Formula & Symmetry & System & Functional & Atomic volume [A^3/atom] & measured \\
\hline
ZnGePAs & I2₁2₁2₁, No. 24 & under uniaxial strain of -1% in the [010] direction & SevenNet-l3i5 (machine-learned potential) & 21.9 & - \\
InGaZnO4 & R3m & -1.5% biaxial strain in the (0001) plane & DFT-r2SCAN & 11.5 & - \\
GeSi₅N₈ & Pm, No. 6 & (001) biaxial strain, ε = -1% & PET-OMat-S (machine-learned potential) & 10.8 & - \\
ZnMgO₂ & Cm, No. 8 & under uniaxial strain of +4.5% in the [010] direction & rigid-ion Morse (force field) & 11.9 & - \\
In₂PAs & P4̄m2, No. 115 & - & GFN1-xTB (tight binding) & 27.2 & - \\
In₄SbAs₃ & P4̄3m, No. 215 & - & GFN1-xTB (tight binding) & 29.7 & - \\
AlGaIn₂P₄ & Cm, No. 8 & - & DFT-PBEsol & 22.7 & - \\
ZrHfS₄ & P3m1, No. 156 & - & r2SCAN+D3(BJ) & 22.7 & - \\
Sn₅Si & P3m1, No. 156 & - & SevenNet-l3i5 (machine-learned potential) & 33.3 & - \\
1T-TiTe2 & P-3m1 & -2.4% biaxial strain in the (0001) plane & r2SCAN+rVV10 & 26.8 & unstrained TiTe2 (P-3m1): volume = 26.76 Å³/atom (diffraction) \\
NiZr₆Te₂ & P6̄2m, No. 189 & (101̄0) biaxial strain, ε = -1.6% & DFT (LDA) & 19.8 & - \\
Pt₂SeTe₃ & P1̄, No. 2 & - & DFT-PBEsol & 23.2 & - \\
Al8NAs4Sb3 & P3m1 & - & PET-OMat-S (machine-learned potential) & 24.1 & - \\
GaInNiLa & Cmmm, No. 65 & - & vdW-DF & 23.2 & - \\
Cs2LiInCl4 & P4mm & - & PET-OMat-S (machine-learned potential) & 37.4 & - \\
WSiGe & P3₂12, No. 153 & under uniaxial strain of +0.75% in the [0001] direction & r2SCAN+D3(BJ)-ATM & 14.1 & - \\